| Formula | Space group | System | lab value | Method | Cell volume per atom [A^3/atom] |
|---|---|---|---|---|---|
| C2SiTi | P63mc, no. 186 | external pressure of 12 GPa | - | PBE | 11.1 |
| Mg2O3Zn | P-3m1, no. 164 | -2.4% [0001] uniaxial strain | - | SevenNet-l3i5+D3(BJ) (machine-learned potential) | 9.4 |
| InGaTe2 | P-6m2 | - | - | PBE+D3(BJ) | 32.5 |
| rock-salt GeC | Fm-3m | - | - | PBEsol | 10.2 |
| Al5AsP4 | I-4, no. 82 | +1.2% [001] uniaxial strain | - | PBEsol | 21.1 |
| GaInN2 | P-4m2, no. 115 | - | - | PET-MAD-S 1.6 (machine-learned potential) | 13.4 |
| Ni3Pb4Tm3 | I-43d, no. 220 | - | - | PBE | 22.3 |
| C4Pb4PtSn | P3m1, no. 156 | - | - | PBEsol | 19.1 |
| NaCl-type tungsten mononitride | - | - | WN (P-6m2): volume 10.23 Å³/atom (diffraction) | PBEsol | 10.1 |
| CrFe2Hf | P4/mmm, no. 123 | -3.6% [001] uniaxial strain | - | r2SCAN | 12.9 |
| YTaO4 (yttrium orthotantalate) | P21, no. 4 | - | YTaO4 (P2/c): volume 12.25 Å³/atom (diffraction) | PBE | 12.2 |
| rhombohedral silver bismuth diselenide | R-3m, no. 166 | - | volume 24.77 Å³/atom (diffraction) | PET-OMat-S (machine-learned potential) | 25.2 |
| AlAsPTl | Pmm2, no. 25 | - | - | PET-OMAD-S (machine-learned potential) | 24.8 |
| B4Rh5 | P63/mmc, no. 194 | under biaxial strain of +2.4% in the (10-10) plane | unstrained B4Rh5 (P63/mmc): volume 10.72 Å³/atom (diffraction) | PET-MAD-S 1.6 (machine-learned potential) | 11.0 |
| Cu9In9Ni2 | P2/m, no. 10 | - | - | PBE | 17.0 |
| Al2Pd | Fm-3m, no. 225 | - | - | PBE | 17.5 |